[DFT (PBEsol)] Pt3Ag2Cu [P-3m1]: volume = 14.9 Å³ per atom
[MACE-MPA-0 (machine-learned potential)] Pd3PtAg2S6 [#164]: volume = 19.3 Å³ per atom
[DFT (r2SCAN)] ScInN2 [#25]: volume = 12.0 Å³ per atom
[DFT (r2SCAN)] Zn2Hg4Se3S3 [#1]: volume = 25.2 Å³ per atom
[DFT (PBEsol)] GaAl2BP4 [P3m1], +1% biaxial strain in the (0001) plane: volume = 18.4 Å³ per atom
[MACE-MPA-0 (machine-learned potential)] Ba2ZnO3 [#71]: volume = 18.2 Å³ per atom; vs experimental value: Ba2ZnO3 (C2/c): volume 17.36 Å³/atom (diffraction)
[GAM] Ga5Al2As4Sb3 [#160]: volume = 27.5 Å³ per atom
[SCAN+rVV10] FrFeF6 [#148]: volume = 16.2 Å³ per atom